[PET-OMAD-S (machine-learned potential)] MgZn5Se2Te4 (P3m1): frequency of the lowest Γ-point optical mode (negative values denote imaginary frequencies) = 22.61 cm^-1, average κ_L at 300 K = 8.017 W/(m K), phonon thermal conductivity κ_ph in the plane normal to c at 300 K = 8.917 W/(m K), lattice thermal conductivity in the c direction at 300 K = 6.217 W/(m K), κ_l,avg (300 K, no isotope scattering) = 8.276 W/(m K)
[PBEsol+D3(BJ)] CuF3 (C2/m), (001)-plane biaxial strain: -2.4%: largest local spin magnetic moment μ_spin = 1.010 μ_B
[optB88-vdW] ScMoV4 (F-43m): mean atomic volume = 15.1 A^3/atom
[PBEsol] cubic perovskite RbMgCl3, (110)-plane biaxial strain: +1%: mean atomic volume = 24.9 A^3/atom [experiment: unstrained RbMgCl3 (P63/mmc): volume = 25.54 Å³/atom (diffraction)]
[PBEsol] HfSn3S7Se (R3m): formation energy from the elements = -0.67 eV/atom
[PET-OMAD-S (machine-learned potential)] Ti3Mo2Ge3C8 (P3m1): single-crystal elastic constant C44 = 42.62 GPa, Voigt-Reuss-Hill Poisson ratio ν_VRH = 0.339, aggregate compressional wave velocity V_P = 6.974 km/s, transverse wave speed c_T in a polycrystalline solid = 3.445 km/s, Debye characteristic temperature from elastic data = 495.7 K
[PBEsol] LaZrTaO6 (P-31c): polycrystalline shear modulus in the Voigt-Reuss-Hill approximation = 55.76 GPa, Young's modulus E in the Hill approximation = 147.7 GPa, single-crystal elastic constant C11 = 274.3 GPa, single-crystal elastic constant C12 = 141.3 GPa, single-crystal elastic constant C13 = 94.97 GPa
[sX-LDA] 1T-HfSe2 (P-3m1), +1% uniaxial strain along [0001]: calculated E_g^dir = 1.779 eV [experiment: unstrained HfSe2 (1T, P-3m1): smallest direct gap = 2.02 eV (reflectivity)]
[TPSS] t-HfO2: calculated E_g^dir = 4.785 eV [experiment: HfO2 (monoclinic, P21/c): smallest direct gap = 5.61 eV (powder, 300 K, diffuse reflectance)]
[r²SCAN] CsKAuAs (P21/m), at a pressure of 2 GPa: mean atomic volume = 30.7 A^3/atom
[r²SCANh] AsF3 (Cmcm): calculated energy gap = 4.96 eV
[PET-OMat-S (machine-learned potential)] Zr2TaRh (P4/mmm) (remark: without LO-TO splitting): highest phonon wavenumber at q = 0 (without LO–TO splitting) = 196 cm^-1
[PBEsol] powellite (CaMoO4): average electronic part of the relative permittivity = 4.079, mean long-wavelength refractive index = 2.020, birefringence (n_e − n_o) = 0.012 [experiment: refractive index = 1.974 (powellite, tetragonal, at 589 nm), size of the birefringence = 0.011 (powellite, at 589 nm)]
[PBEsol] HfV3P2 (I4mm), (110)-plane biaxial strain: +1.5%: mean atomic volume = 14.0 A^3/atom
[PBEsol] AlFeB2O6 (R-3) (remark: not the ground state): formation energy from the elements = -2.28 eV/atom
[PBEsol] CdHgZn4S4Se2 (Cm) (remark: doubtful): reciprocal of the direction-averaged inverse hole effective mass = 0.262 m0
[PET-MAD-S 1.6 (machine-learned potential)] Ca3AlN3 (P4/mmm): formation energy from the elements = -0.96 eV/atom
[PET-OMat-S (machine-learned potential)] WRu3In2 (P4/mmm) (remark: without LO-TO splitting): highest phonon wavenumber at q = 0 (without LO–TO splitting) = 214 cm^-1
[HSE06] PdGa2 (Fm-3m): formation energy from the elements = -0.54 eV/atom
[PBEsol] Nb2MoRu (Fm-3m): formation energy from the elements = -0.24 eV/atom
[r²SCAN+D3(BJ)] ZnCu2SiS4 (Pmn21): mean atomic volume = 17.6 A^3/atom [experiment: volume = 18.26 Å³/atom (296 K, diffraction)]
[r²SCAN+SOC] TiTaNbIr (F-43m), (001)-plane biaxial strain: -0.5%: D(E) averaged from about 0.2 eV below to about 0.2 eV above E_F = 0.722 states/eV per atom, avg. Fermi velocity v_F = 3.644 10⁵ m/s, strain energy = 0.926 meV per atom, average in-plane normal stress (+ tensile, − compressive) = -1.887 GPa
[rVV10] Hf4ZrS9Te (P3m1): mean atomic volume = 23.6 A^3/atom
[r²SCANh+SOC] NaICl2 (P63/mmc): calculated energy gap = 1.97 eV